Calculated properties

crystal	space group	case	theory	mean atomic volume [Å³ per atom]	experiment
orthorhombic Ga2TaSbO8	No. 65	under an applied pressure of 9 GPa	r2SCAN meta-GGA	10	-
monoclinic TlNaZn3O4	No. 8	-	DFT (PBEsol)	14	-
tetragonal K2ZnSnSe4	No. 121	-	HSE06 hybrid DFT	28	-
rhombohedral Al4N2PSb	No. 160	-	rev-vdW-DF2	16	-
cubic Ti3Sn	No. 221	-1.2% (110) biaxial strain	DFT (PBEsol)	17	-
tetragonal Ni4Cu2InGa	No. 139	-	DFT (PBEsol)	12	-
tetragonal HfNbV2N4	No. 123	-	r2SCAN meta-GGA	10	-
orthorhombic Hf2TaTiO8	No. 21	-	PET-OMat-S (machine-learned potential)	13	-
monoclinic Ce3Co2Zn2	No. 12	under an applied pressure of 3 GPa	r2SCAN meta-GGA	19	-
orthorhombic Ca2Ru2Zn	No. 71	-	DFT (PBEsol)	20	-
orthorhombic CaPdSn2	No. 63	under an applied pressure of 4 GPa	PET-OMat-S (machine-learned potential)	22	-
Cu2CdHfSe4	I-42m	-	MACE-MPA-0 (machine-learned potential)	25	-
monoclinic Ag3Pd2Sn	No. 5	under an applied pressure of 10 GPa	HSE06 hybrid DFT	16	-
orthorhombic TiCu2	No. 63	under uniaxial strain of +0.75% in the [001] direction	SevenNet-0 (machine-learned potential)	13	-
monoclinic SmS2 (samarium disulfide)	No. 14	-	MACE-MPA-0 (machine-learned potential)	21	-
orthorhombic Ta2W6NbCo	No. 38	-	r2SCAN+rVV10	16	-
tetragonal WV2O6	No. 136	under uniaxial strain of +1.5% in the [100] direction	r2SCAN meta-GGA	11	unstrained WV2O6 (P42/mnm): volume 10.55 Å³/atom (diffraction)
tetragonal CrPtPd6	No. 123	-	r2SCAN meta-GGA	15	-
InSeCl7	P1	at 4 GPa	r2SCAN+D3(BJ)	24	-
NiPtPd4Au2	I4/mmm	-	HSE06 hybrid DFT	15	-
monoclinic In2Al2BP5	No. 8	+1.2% (010) biaxial strain	PET-MAD-S 1.6 (machine-learned potential)	21	-
tetragonal MgMn4S4Te	No. 119	-	DFT (PBEsol)	23	-
trigonal CoNi3Cu2	No. 164	-	DFT (PBEsol)	11	-
rhombohedral ZnAl2SnO6	No. 146	-	r2SCAN meta-GGA	10	-